According to DFT (r2SCAN), trigonal Na2BH4 [P3m1] has an average volume per atom of 14.8 Å^3/atom. At the DFT (r2SCAN) level, Nb4SnSiC2 [P-6m2] shows a formation energy of -0.54 eV atom⁻¹. At the r²SCAN+rVV10 level, monoclinic zinc metavanadate [C2] shows a bulk modulus of 15 GPa. Experiment gives ZnV2O6 (monoclinic ambient phase, C2/m) a bulk modulus of 129 GPa (300 K, high-pressure synchrotron powder XRD). At the DFT (r2SCAN) level, tetragonal cesium barium iodide (Cs4BaI6) [I4/mmm] shows a magnetic moment per atom of 0.00 μB per atom. At the hybrid DFT (HSE06) level, KCd4P3 [R-3m] shows a computed lowest direct bandgap of 0.61 eV, a theoretical density of 4.88 g cm⁻³ and an energy relative to competing phases of -36 meV per atom. At the DFT (r2SCAN) level, Li3N-type trisodium nitride shows a theoretical density of 1.73 g cm⁻³, an energy relative to competing phases of 262 meV per atom, a cohesive energy E_c of 1.80 eV atom⁻¹ and a DOS at the Fermi level of 0.05 per eV per atom. According to DFT (r2SCAN), AgSb2Se3Br [P21/m] has a formation energy of -0.31 eV atom⁻¹. According to r²SCAN+rVV10, zincblende cadmium(II) selenide [F-43m] has a formation energy of -0.73 eV atom⁻¹. Experimentally, CdSe (P63mc) has a formation enthalpy of -136 kJ/mol, or -0.7048 eV/atom. According to DFT (r2SCAN), hexagonal Zr6FeBi2 intermetallic [P-62m] has a maximum on-site magnetic moment of 2.08 μB, a saturation magnetisation μ_0M_s of 0.00 T, an unsigned degree of spin polarisation at E_F of 0.0 % and an energy by which FM order is favored over the best competing order of -6 meV per magnetic atom. At the DFT (r2SCAN) level, hexagonal Hf6FeBi2 intermetallic [P-62m] shows an electron velocity at the Fermi level of 3.19 10⁵ m/s. At the DFT (r2SCAN) level, cubic manganese tin hydride (Mn3SnH) [Pm-3m] shows a magnetic moment per atom of 0.00 μB per atom. According to DFT (r2SCAN), Pd9In2Sn [P4/mmm] has a theoretical density of 11.30 g cm⁻³, an energy relative to competing phases of 22 meV per atom, a cohesive energy E_c of 4.23 eV atom⁻¹ and a DOS at the Fermi level of 0.67 per eV per atom. According to anisotropic Eliashberg theory in PBEsol, SrMgRhH6 [F-43m] has a superconducting transition temperature from anisotropic Eliashberg theory of 40.5 K. At the hybrid DFT (HSE06) level, tetragonal Sr2TiGeO6 [P4/mmm] shows a computed lowest direct bandgap of 3.84 eV. According to r²SCAN+rVV10, Na6P2O5S3 [P1] has a magnetic moment per atom of 0.00 μB per atom. At the DFT (r2SCAN) level, orthorhombic Pb2Si5N8 [Pmn2_1] shows a formation energy of -0.93 eV atom⁻¹.